KTcCuH<sub>9</sub> (#38); DFT (PBE); volume: 11 A^3/atom
KCuZrSe<sub>3</sub> (#63); DFT (PBE); volume: 25 A^3/atom
Rb<sub>3</sub>GdF<sub>6</sub> (#14); r2SCAN+rVV10; volume: 21 A^3/atom
Ba<sub>2</sub>Hf<sub>2</sub>Se<sub>5</sub>S (#11); r2SCAN+rVV10; volume: 27 A^3/atom
KVSi<sub>2</sub>O<sub>6</sub> (#15); r2SCAN+U; volume: 11 A^3/atom
K3Au3Sb2 (R-3m); r2SCAN+rVV10; volume: 29 A^3/atom; vs observed: volume = 29.83 Å³/atom (diffraction)
WMoNi<sub>4</sub>Ir<sub>2</sub> (#123); r2SCAN meta-GGA; volume: 13 A^3/atom
YAlO<sub>3</sub> (yttrium orthoaluminate) (#26); r2SCAN meta-GGA; volume: 10 A^3/atom; vs observed: YAlO3 (P63/mmc): volume = 12.34 Å³/atom (diffraction)
MgBeO2 (I-42d); r2SCAN meta-GGA; volume: 9 A^3/atom
CdTiTeO6 (P6322); r2SCAN meta-GGA; volume: 13 A^3/atom
Zr<sub>5</sub>Te<sub>4</sub> (#87); r2SCAN+rVV10; volume: 25 A^3/atom; vs observed: volume = 24.74 Å³/atom (293 K, diffraction)
Hg<sub>3</sub>AsF<sub>6</sub> (#162); r2SCAN+rVV10; volume: 16 A^3/atom
Au<sub>4</sub>I<sub>3</sub>Cl (#44); rev-vdW-DF2; volume: 32 A^3/atom
Pd<sub>3</sub>Zn<sub>4</sub> (#148); r2SCAN meta-GGA; volume: 14 A^3/atom
RbAgLa<sub>2</sub>Se<sub>4</sub> (#166); r2SCAN+rVV10; volume: 30 A^3/atom
KTaTe<sub>2</sub> (#166); r2SCAN meta-GGA; volume: 29 A^3/atom